With r²SCAN, we obtain for K2NbBr2I4 in I4/mmm a density of 4.048 g/cm^3, an average nearest-neighbour interatomic distance of 2.953 Å, an a of 8.331 Å, a lattice parameter c of 9.912 Å and a ⟨d$_{NN}$⟩ (K site, 12-fold coordination) of 3.956 Å. With GGA-PBEsol, we obtain for TlMnF3 in Pm-3m (+2% uniaxial strain along [001], other dimensions held) an average nearest-neighbour interatomic distance of 2.286 Å, a minimum first-shell distance around Tl of 2.975 Å and a longest Tl–X distance (X = first-shell neighbor) of 3.004 Å. With rMS-RPBEl, we obtain for Hf$_4$Pt$_3$Pd in #6 an atomic volume of 18.4 A^3/atom. With GGA-PBEsol, we obtain for TiCrP in P-62m (+2.4% biaxial strain in the (0001) plane, other dimensions held) an electronic density of states near the Fermi level (within about 0.2 eV) of 0.546 states/eV per atom, an energy difference ΔE with respect to the unstrained lattice of 23.03 meV per atom and a direction-averaged in-plane stress σ$_{ip}$ (positive for tension) of 11.77 GPa. With MACE-MPA-0 (machine-learned potential), we obtain for Ga$_4$BN$_4$Sb in #160 a formation enthalpy of -0.17 eV per atom. Calculations on MgAg$_2$SiTe$_4$ in #121 with PET-OMAD-S (machine-learned potential) yield an elastic stiffness c44 of 18.75 GPa, a Hill-averaged Poisson ratio of 0.339, a polycrystalline P-wave velocity of 3.500 km s⁻¹, a transverse acoustic velocity v$_T$ in polycrystalline form of 1.728 km s⁻¹ and a Debye temperature (elastic) of 184.6 K. With r²SCAN, we obtain for BaTa$_2$S$_6$ in #12 (+1% biaxial strain in the (100) plane) a CBM effective mass of 0.85 m0. With v2-sregTM, we obtain for FeCo$_3$ in #221 an electronic density of states near the Fermi level (within about 0.2 eV) of 0.730 states/eV per atom, a mean magnitude of the group velocity on the Fermi surface of 4.043 10⁵ m/s, a spin polarization near the Fermi level of -60.21 % and a largest atomic spin magnetic moment of 2.616 μ_B. With r²SCAN+rVV10, we obtain for Ni2Se3 in Cmcm a 50th-percentile optical transition energy of 2.071 eV. With MACE-MPA-0+D3(BJ) (machine-learned potential), we obtain for GaAs$_5$Se$_6$Te$_3$ in #156 (-1.5% biaxial strain in the (0001) plane) an energy difference ΔE with respect to the unstrained lattice of 2.717 meV per atom and a direction-averaged in-plane stress σ$_{ip}$ (positive for tension) of -1.254 GPa. With r²SCAN+D3(BJ), we obtain for C$_{22}$H$_{19}$NOSe in #1 (at 1 GPa) a computed lowest direct bandgap of 2.298 eV. With HLE17, we obtain for LaAuO$_2$ in #58 (+0.5% biaxial strain in the (010) plane) (remark: doubtful) a CBM effective mass of 8.57 m0. Calculations on HfRu$_3$C in #221 with GGA-PBEsol yield an atomic volume of 13.1 A^3/atom. Calculations on In$_2$CrO$_6$ in #121 (on the lattice of In2MoO6) with GGA-PBEsol yield a bulk modulus of 112 GPa. With PET-OMat-S (machine-learned potential), we obtain for Pt5Mn in P4/mmm (remark: not the ground state) a lowest q = 0 optical phonon frequency ν$_{opt}$ (minus sign if imaginary) of 49.18 cm-1. Calculations on Ba$_3$Cu$_4$Sb$_4$ in #12 (at 4 GPa) with r²SCAN yield an electronic density of states near the Fermi level (within about 0.4 eV) of 0.210 states/eV per atom. With AM05, we obtain for Ba$_2$UMgS$_6$ in #225 (remark: doubtful: it includes the strain energy of another functional's geometry) a formation enthalpy of -1.55 eV per atom. With PET-OMat-S (machine-learned potential), we obtain for ScTi$_4$Mg$_5$ in #123 a lowest q = 0 optical phonon frequency ν$_{opt}$ (minus sign if imaginary) of 60.89 cm-1. Calculations on PbZn$_4$Te$_5$ in #166 (at 1 GPa) with r²SCAN yield a change in cell volume of -1.695 %. Calculations on Se$_3$Te$_2$ in #9 (+3.6% biaxial strain in the (001) plane, other dimensions held) with r²SCAN+D3(BJ) yield a hole conductivity effective mass (directional harmonic mean) of 0.825 m0. With GGA-PBEsol, we obtain for beta-Nb$_2$C in #162 (+2.25% shear strain between [11-20] and [1-100]) an electronic density of states near the Fermi level (within about 0.2 eV) of 0.439 states/eV per atom, an energy difference ΔE with respect to the unstrained lattice of 2.875 meV per atom and a shearing stress of 2.893 GPa. With PET-OMAD-S (machine-learned potential), we obtain for Cd$_2$Zn$_2$STe$_3$ in #160 a lowest q = 0 optical phonon frequency ν$_{opt}$ (minus sign if imaginary) of 26.79 cm-1. Calculations on SbCl5 in P21/c with LC-ωPBE yield a computed lowest direct bandgap of 8.519 eV. Calculations on Ca$_2$ZnSb$_2$ in #12 (+2% biaxial strain in the (010) plane) with r²SCAN yield an a of 12.52 Å, a b-axis length of 4.336 Å, a lattice parameter c of 12.05 Å, a density of 4.577 g/cm^3, an average nearest-neighbour interatomic distance of 2.887 Å and a minimum first-shell distance around Zn of 2.677 Å. With r²SCAN, we obtain for Ag3AsO4 in R3c (-0.5% uniaxial strain along [11-20]) a lattice parameter c of 10.66 Å, a density of 6.625 g/cm^3, an average nearest-neighbour interatomic distance of 1.919 Å, a minimum first-shell distance around As of 1.697 Å, a longest As–X distance (X = first-shell neighbor) of 1.716 Å and an avg. transverse strain ε$_T$ of 0.214 %. When unstrained Ag3AsO4 (P-43n) is measured, the density is 6.657 g/cm³. With r²SCAN, we obtain for Sc$_2$AlBN$_4$ in #6 (on the lattice of Ga2AlBN4) an average nearest-neighbour interatomic distance of 1.723 Å and a ⟨d$_{NN}$⟩ (Sc site, 4-fold coordination) of 2.145 Å. With LDA+SOC, we obtain for V$_3$NbCo$_2$ in #123 an electronic density of states near the Fermi level (within about 0.2 eV) of 1.694 states/eV per atom, a largest atomic spin magnetic moment of 0.409 μ_B and a maximum magnitude of the site-projected orbital moment of 0.014 μ_B. Calculations on Ru2CoPt4Cu in P4/mmm with PET-OMat-S (machine-learned potential) yield a bulk modulus of 226 GPa. With HSE, we obtain for Y3Ru2Al in P4/mmm (remark: without LO-TO splitting) a highest phonon wavenumber at q = 0 (without LO–TO splitting) of 247 cm-1. With MACE-MPA-0 (machine-learned potential), we obtain for TiCo in Pnma a bulk modulus of 135 GPa. In the lab, TiCo (Pm-3m) shows a bulk modulus of 154 GPa. With r²SCAN, we obtain for Au$_3$PO$_4$ in #121 a density of 9.697 g/cm^3, an average nearest-neighbour interatomic distance of 1.856 Å, an a of 4.793 Å, a lattice parameter c of 10.22 Å and a ⟨d$_{NN}$⟩ (Au site, 4-fold coordination) of 2.380 Å. With AM05, we obtain for GaCdBi2 in Fm-3m an atomic volume of 25.7 A^3/atom.